First-principles data

| formula | symmetry | case | theory | remark | result | experimental value |
|---|---|---|---|---|---|---|
| ScMn2Sn2 | I4/mmm | - | PBEsol | not the ground state | total magnetic moment per atom 0.93 μB per atom | - |
| Ca$_{2}$ZnO$_{3}$ | P$\bar{3}$m1, No. 164 | - | HSE06 | - | calculated band gap 4.69 eV | - |
| InGa3P2Sb2 | Cmm2 | - | r2SCAN | - | distance from Sb to its farthest first-shell neighbor 2.738 Å | - |
| Ta$_{4}$SnC$_{2}$As | P$\bar{6}$m2, No. 187 | - | AM05 | doubtful: it includes the strain energy of another functional's geometry | formation energy per atom -0.54 eV/atom | - |
| Mo$_{2}$SSe$_{3}$ | P3m1, No. 156 | biaxially strained by +3% in the (0001) plane, cell otherwise fixed | rev-vdW-DF2 | - | softest optical mode frequency at q = 0 (negative if unstable) 24.32 cm-1 | - |
| famatinite-type In$_{3}$GaAs$_{4}$ | - | - | BEEF-vdW | - | calculated band gap 0.00 eV | In0.75Ga0.25As (alloy, F-43m): band gap 0.57 eV (12 K, band-to-band photoluminescence peak) |
| ZrW$_{3}$ | Immm, No. 71 | - | r2SCAN | - | ρ 15.55 g/cm3; average nearest-neighbor distance 2.762 Å; cell length a 3.227 Å; b 4.594 Å; cell parameter along the c axis 9.259 Å; avg. NN distance at the Zr site (14 neighbors) 3.004 Å | - |
| LaYBi$_{2}$ | P4/mmm, No. 123 | - | r2SCAN | without LO-TO splitting | ω$_{max}$(Γ) 133 cm-1 | - |
| Mn4HgGaC2 | P-6m2 | - | BEEF-vdW | - | average volume per atom 12.2 A^3/atom | - |
| MgBe$_{2}$S$_{3}$ | Cc, No. 9 | - | MS-PBEl | - | median ħω of optical transitions 7.772 eV | - |
| Ag3PSe4 | Pmn21 | - | PBEsol0 | - | calculated smallest valence-to-conduction band gap at the same k-point 2.147 eV | - |
| Fr2SnH6 | P-3m1 | - | HSE06 | - | ρ 5.417 g/cm3; average nearest-neighbor distance 2.161 Å; cell length a 6.266 Å; cell parameter along the c axis 5.146 Å; avg. NN distance at the Sn site (6 neighbors) 1.873 Å | - |
| cubic barium nickelate (BaNiO3) | Pm-3m | - | r²SCAN+rVV10 | doubtful: it includes the strain energy of another functional's geometry | formation energy per atom -1.77 eV/atom | - |
| La$_{3}$Co$_{2}$NiSn$_{3}$ | P$\bar{6}$2m, No. 189 | - | PBEsol | - | average volume per atom 20.9 A^3/atom | - |
| C$_{12}$H$_{16}$Cl$_{4}$N$_{2}$O$_{6}$Pt | P$\bar{1}$, No. 2 | pressurized to 8 GPa | HISS | - | calculated band gap 2.70 eV | - |
| TiPdAu$_{6}$ | C2/m, No. 12 | ε_[100] = +1%, uniaxial | EAM (force field) | - | strain-induced change in total energy 0.315 meV per atom; tension-positive uniaxial stress 0.618 GPa | - |
| BaYMn$_{4}$P$_{4}$ | P4/mmm, No. 123 | pressurized to 6 GPa | PBEsol+SOC | - | calculated band gap 0.00 eV | - |
| CaPdSn | P21/c | - | MACE-MPA-0 (machine-learned potential) | - | softest optical mode frequency at q = 0 (negative if unstable) 44.37 cm-1 | - |
| Cu2CdIn2Se5 | Cm | - | PBEsol | - | formation energy per atom -0.43 eV/atom | - |
| cytosine monohydrate (C4H7N3O2) | P21/c | - | SevenNet-0+D3(BJ) (machine-learned potential) | - | formation energy per atom -0.31 eV/atom | - |
| NaLu$_{2}$NbO$_{6}$ | P2$_{1}$/c, No. 14 | - | PBEsol | - | average electronic part of the relative permittivity 4.553; n$_{∞}$ (orientational average) 2.134 | - |
| Ni | Fm-3m | - | PBEsol | - | Debye temperature from elastic constants 521.4 K | Debye temperature 450 K (face-centered cubic, calorimetric, low-temperature specific heat) |
| In$_{2}$PAs | P$\bar{3}$m1, No. 164 | - | EV93 | - | DOS within ~0.4 eV of E$_{F}$ 0.338 states/eV per atom | - |
| SrCu$_{4}$Sb$_{4}$ | I4/m, No. 87 | - | r2SCAN | - | DOS within ~0.2 eV of E$_{F}$ 0.282 states/eV per atom | - |